DFT (PBEsol) run on Ti4CN3 [Pmmm], at 6 GPa finished: cell volume per atom = 9.2 Å^3/atom
DFT-LDA run on purple gold (Al2Au) finished: cell volume per atom = 17.7 Å^3/atom [experiment: volume = 18.00 Å³/atom (diffraction)]
DFT (PBE) run on CaNi2O4 [I41/a] finished: cell volume per atom = 11.7 Å^3/atom
DFT (PBEsol) run on Mg2SSe [P3m1], -1% uniaxial strain along [0001] finished: cell volume per atom = 24.2 Å^3/atom
r2SCAN+rVV10 run on GeSi3C4 [Pmm2], -1% biaxial strain in the (001) plane finished: cell volume per atom = 11.1 Å^3/atom
DFT (PBEsol) run on wurtzite SiGe [P63mc], +3.6% biaxial strain in the (0001) plane finished: cell volume per atom = 22.7 Å^3/atom
DFT (r2SCAN) run on rutile VO2 (remark: doubtful) finished: cell volume per atom = 9.6 Å^3/atom [experiment: volume = 9.77 Å³/atom (diffraction)]
DFT (PBEsol) run on InNi2Ag [F-43m] finished: cell volume per atom = 14.3 Å^3/atom